DFT results

In₂Ir₂Sr (space group P4/nmm, tetragonal) by PBEsol => volume 22.1 Å^3/atom
GePbTe₆ (space group P4/mmm, tetragonal) by r2SCAN => volume 31.8 Å^3/atom
AgAl₂LiS₄ (space group I4̄, tetragonal) by rSCAN => volume 20.5 Å^3/atom
ScInGaCrO6 (space group R3) by PBEsol => volume 10.8 Å^3/atom
CeNi2As2 (space group P4/nmm) by MACE-MPA-0 (machine-learned potential) => volume 16.7 Å^3/atom
GaHf₄Si (space group I422, tetragonal) by r2SCAN+SOC => volume 19.0 Å^3/atom
CLiN (space group Pnma, orthorhombic) by PBEsol => volume 17.4 Å^3/atom [measured: volume = 17.69 Å³/atom (diffraction)]
C₂InSnY₄ (space group P6̄m2, hexagonal) by r2SCAN => volume 22.8 Å^3/atom
Ge₂La₂NSc₂ (space group I4/mmm, tetragonal) by PET-OMat-S (machine-learned potential) => volume 22.3 Å^3/atom
Ca3PCl3 (space group Pm-3m) by PBEsol => volume 25.4 Å^3/atom [measured: volume = 26.22 Å³/atom (diffraction)]
Ge₂Pt (space group Fm3̄m, cubic) by r2SCAN+SOC => volume 18.1 Å^3/atom [measured: Ge2Pt (Pnnm): volume = 17.39 Å³/atom (diffraction)]
SnSi4CGe4 (space group P1) by PET-MAD-S 1.6 (machine-learned potential) => volume 19.7 Å^3/atom
AsCaNNi (space group P4/nmm, tetragonal) by r2SCAN => volume 14.8 Å^3/atom
BaO₆RuSb₂Sr₂ (space group P3m1, trigonal) by r2SCAN => volume 16.0 Å^3/atom
BCsF₄ (space group Pnma, orthorhombic) by r2SCAN => volume 17.7 Å^3/atom [measured: volume = 18.14 Å³/atom (diffraction)]
Co₃Nb₄ (space group P6/mmm, hexagonal) by PET-OMat-S (machine-learned potential) => volume 14.8 Å^3/atom